DFT results

r2SCAN+U run on titanite-type NaFe(AsO4)F finished: atomic volume = 12.1 Å3/atom
r2SCAN+D4 run on P4O6S2 (space group C2/c, no. 15) finished: ρ = 2.30 g/cc
DFT-r2SCAN run on TaBe2B6 (space group P63/mmc, no. 194) finished: formation enthalpy = -0.11 eV per atom
DFT-r2SCAN run on palmierite (K2Pb(SO4)2) finished: atomic volume = 14.0 Å3/atom [experiment: volume 14.00 Å³/atom (diffraction)]
DFT-PBE run on rhombohedral BiFeO3 (space group R3c) finished: atomic volume = 12.8 Å3/atom [experiment: volume 12.40 Å³/atom (10 K, diffraction)]
DFT-HSE06 run on K2CrO4 (space group P-3m1, no. 164) finished: calculated energy band gap = 4.57 eV
r2SCAN+rVV10 run on SrSn2P2 (space group R-3m) finished: atomic volume = 25.7 Å3/atom
DFT-HSE06 run on CoAu3Cl6 (space group C2/m, no. 12) finished: calculated smallest direct band-gap energy Eg,dir = 2.01 eV
r2SCAN+rVV10 run on BaHgTe2 (space group R-3m, no. 166) finished: ρ = 4.69 g/cc, energy above the convex hull of competing phases = 190 meV/atom, E_coh per atom = 2.95 eV per atom
PBE force theorem, mean field run on CoRh9 (space group C2/m, no. 12), transition: Néel finished: MFA Néel temperature from force-theorem Jij = 159 K
DFT-PBE run on Gd2S3 (space group P-4m2, no. 115) finished: calculated energy band gap = 0.55 eV [experiment: Gd2S3 (phase not stated): band gap 2.55 eV]
DFT-r2SCAN run on α-CaAlF5 (space group C2/c) finished: ρ = 2.95 g/cc, E_coh per atom = 5.46 eV per atom
DFT-r2SCAN run on half-Heusler LiMgP finished: atomic volume = 17.9 Å3/atom
DFT-r2SCAN run on Cs3LiSn4 (space group Cmc21, no. 36) finished: calculated energy band gap = 1.12 eV
r2SCAN+U run on Cs3Co2Fe2O8 (space group P1) finished: calculated energy band gap = 0.91 eV
DFT-r2SCAN run on Cr5Ge3 (space group I4/mcm, no. 140) finished: elastic shear modulus = 53 GPa, E = 131 GPa
r2SCAN+rVV10 run on Mn5Ni6P6 (space group I4/mmm, no. 139) finished: ρ = 6.46 g/cc, energy above the convex hull of competing phases = 53 meV/atom, E_coh per atom = 4.59 eV per atom, DOS at EF = 0.35 per eV per atom
DFT-r2SCAN run on LiAlSi4O10 (space group P2/c) finished: formation enthalpy = -3.03 eV per atom [experiment: LiAlSi4O10 (petalite): formation enthalpy -3.1653 eV/atom (298.15 K)]
DFT-r2SCAN run on Cs2MgGe4 (space group P3m1, no. 156) finished: magnetization M = 0.00 Bohr magnetons per atom
r2SCAN+rVV10 run on RbSb2 (space group C2/m, no. 12) finished: ρ = 4.89 g/cc, energy above the convex hull of competing phases = -17 meV/atom, E_coh per atom = 2.54 eV per atom
r2SCAN+rVV10 run on AgErTe2 (space group P3m1) (remark: 4f moments left out) finished: magnetization M = 0.00 Bohr magnetons per atom
DFT-PBE run on VMn2 (space group I4/mmm, no. 139) finished: atomic volume = 11.5 Å3/atom
HSE06, of the electrons alone, at long wavelengths run on Na2C2O4 (space group P-1, no. 2) finished: refractive index = 1.472, Δn = 0.197 [experiment: Na2C2O4 (P21/c): refractive index 1.524 (at 589 nm, middle principal value)]
DFT-PBE run on Tb4Ni5Ga3 (space group Pm, no. 6) finished: formation enthalpy = -0.56 eV per atom